{"compound": "Al8Cu3Co", "space_group": "C2, monoclinic", "method": "DFT-PBEsol", "D(E) averaged from about 0.4 eV below to about 0.4 eV above EF [states/eV per atom]": 0.391}
{"compound": "ordered InP0.5As0.5", "space_group": "P-4m2, tetragonal", "method": "DFT-PBEsol", "frequency of the lowest Γ-point optical mode (negative values denote imaginary frequencies) [cm-1]": 58.76}
{"compound": "HgIn2S4", "space_group": "I-4", "method": "DFT (r2SCAN)", "hole effective mass (harmonic mean over directions) [m_e]": 0.429}
{"compound": "Rb2Hf2O5", "space_group": "P4/mmm", "method": "optB88-vdW", "computed bandgap energy [eV]": 1.81}
{"compound": "HfHg2Se4", "space_group": "I-4, tetragonal", "method": "DFT (LDA)", "ρ [g/cm3]": 7.935, "average nearest-neighbour interatomic distance [Å]": 2.543, "a-axis lattice constant [Å]": 5.718, "unit-cell edge length c [Å]": 11.46, "mean distance d_avg of the 4 nearest atoms from the Hf site [Å]": 2.505}
{"compound": "PtSnS2Se2", "system": "sheet, both in-plane lattice constants changed by +2.4%", "method": "rSCAN", "hole effective mass (harmonic mean over directions) [m_e]": 0.447}
{"compound": "Ti2SrGeO6", "space_group": "P4/mmm, tetragonal", "system": "at a pressure of 2 GPa", "method": "revPBE", "computed lowest direct bandgap [eV]": 2.202}
{"compound": "Mn3MgRb4F12", "space_group": "Im-3m, cubic", "method": "PBE+U", "a-axis lattice constant [Å]": 8.526}
{"compound": "rock-salt TaC", "space_group": "Fm-3m", "method": "DFT (r2SCAN)", "average volume per atom [Å³/atom]": 11.1, "experimental value": "volume = 11.04 Å³/atom (diffraction)"}
{"compound": "ordered CdSe0.5Te0.5", "space_group": "P-4m2, tetragonal", "method": "DFT-PBEsol", "isotropic shear modulus μ (Hill approximation) [GPa]": 14.50, "aggregate Young's modulus Y (VRH) [GPa]": 39.38, "single-crystal elastic constant C11 [GPa]": 71.01, "single-crystal elastic constant C12 [GPa]": 28.49, "single-crystal elastic constant C13 [GPa]": 40.46}
{"compound": "ordered AlP0.5As0.5", "space_group": "R3m, rhombohedral", "system": "keeping the Ga2PAs lattice", "method": "DFT-PBE", "static k value": 11.0}
{"compound": "coesite (SiO2)", "space_group": "C2/c", "system": "-3% biaxial strain in the (001) plane", "method": "non-SCC DFTB (tight binding)", "frequency of the lowest Γ-point optical mode (negative values denote imaginary frequencies) [cm-1]": 84.98}
{"compound": "ordered InSb0.5As0.5", "space_group": "I-42m, tetragonal", "method": "DFT-PBE", "average volume per atom [Å³/atom]": 32.9}
{"compound": "Sc2YLaO6", "space_group": "P-3m1, trigonal", "method": "MACE-MPA-0+D3(BJ) (machine-learned potential)", "isotropic shear modulus μ (Hill approximation) [GPa]": 62.12, "aggregate Young's modulus Y (VRH) [GPa]": 163.2, "single-crystal elastic constant C11 [GPa]": 219.4, "single-crystal elastic constant C12 [GPa]": 114.6, "single-crystal elastic constant C13 [GPa]": 109.5, "single-crystal elastic constant C33 [GPa]": 211.0}
{"compound": "CrNbN2", "space_group": "Pmm2, orthorhombic", "system": "+1.2% strain applied along the [001] axis", "method": "DFT-PBEsol", "maximum first-shell N–neighbour separation r_max [Å]": 2.166, "⟨ε⊥⟩ [%]": -0.233}
{"compound": "ordered Si0.5Ge0.5O2", "space_group": "Pmn21, orthorhombic", "method": "DFT-PBE", "CBM effective mass [m_e]": 0.35}
{"compound": "Mn2ZnAl", "space_group": "P4/mmm", "method": "DFT-PBE", "D(E) averaged from about 0.2 eV below to about 0.2 eV above EF [states/eV per atom]": 0.682, "mean Fermi speed [10⁵ m/s]": 3.718, "spin polarisation near the Fermi level [%]": -47.48, "largest atomic spin magnetic moment [Bohr magnetons]": 2.548}
{"compound": "VTiO4", "space_group": "Cmmm, orthorhombic", "system": "biaxial ε∥ = -0.75%, (100) plane", "method": "DFT-PBE", "average volume per atom [Å³/atom]": 10.3}
{"compound": "WMo3O12", "space_group": "Pm", "system": "+2.4% biaxial strain in the (001) plane, other dimensions held", "method": "r2SCAN+rVV10", "E_strain [meV/atom]": 12.18, "average in-plane stress (σxx + σyy)/2 (tensile > 0) [GPa]": 6.025}
{"compound": "ordered LiTa0.5Nb0.5O3", "space_group": "C2, monoclinic", "method": "HSE06@PBE", "computed bandgap energy [eV]": 5.78}
{"compound": "ordered ZrS1.5Se0.5", "space_group": "R3m, rhombohedral", "system": "keeping the Mo2S3Se lattice", "method": "DFT (r2SCAN)", "D(E) averaged from about 0.2 eV below to about 0.2 eV above EF [states/eV per atom]": 0.516}
{"compound": "TiSiO4", "space_group": "P-421m, tetragonal", "method": "SevenNet-0 (machine-learned potential)", "average volume per atom [Å³/atom]": 9.3}
{"compound": "ordered NbS1.25Se0.75", "space_group": "P3m1, trigonal", "system": "biaxial ε∥ = +1%, (0001) plane", "method": "rev-vdW-DF2", "average volume per atom [Å³/atom]": 20.8}
{"compound": "ordered Cd0.5Hg0.5S0.75Se0.25", "space_group": "P3m1, trigonal", "system": "+2% biaxial strain in (10-10), no Poisson relaxation", "method": "PET-OMat-S (machine-learned potential)", "E_strain [meV/atom]": 7.172, "average in-plane stress (σxx + σyy)/2 (tensile > 0) [GPa]": 1.992}
{"compound": "HfNF", "space_group": "F-43m, cubic", "system": "uniaxially strained by -3.6% along [111], zero transverse strain", "method": "hybrid DFT (HSE06)", "computed lowest direct bandgap [eV]": 5.702}
{"compound": "ordered Sn0.25Ge0.75S0.25Se0.75", "space_group": "Pmm2, orthorhombic", "system": "-0.75% strain applied along the [001] axis", "method": "PET-OMat-S (machine-learned potential)", "average volume per atom [Å³/atom]": 24.1}
{"compound": "ordered Mg0.5Zn0.5Al2O4", "space_group": "F-43m, cubic", "method": "DFT-PBEsol", "CBM effective mass [m_e]": 0.36}
{"compound": "Al2Ni2CoNb", "space_group": "Amm2, orthorhombic", "method": "DFT-PBEsol", "ΔEf [eV atom⁻¹]": -0.42}
{"compound": "cubic perovskite PbCsBr3", "method": "GW (G₀W₀@PBE)", "computed lowest direct bandgap [eV]": 2.580}
{"compound": "NiIrGeSi", "space_group": "Pmn21, orthorhombic", "method": "DFT-PBE", "D(E) averaged from about 0.2 eV below to about 0.2 eV above EF [states/eV per atom]": 0.183}
{"compound": "GeSb", "space_group": "P63/mmc, hexagonal", "method": "LDA (VWN)", "remark": "doubtful: it includes the strain energy of another functional's geometry", "ΔE relative to the B1 phase [meV/atom]": 35.78}
{"compound": "MnPtNi6", "space_group": "P4/mmm", "system": "at 20 GPa", "method": "rSCAN", "magnetic moment per atom [μB/atom]": 1.02}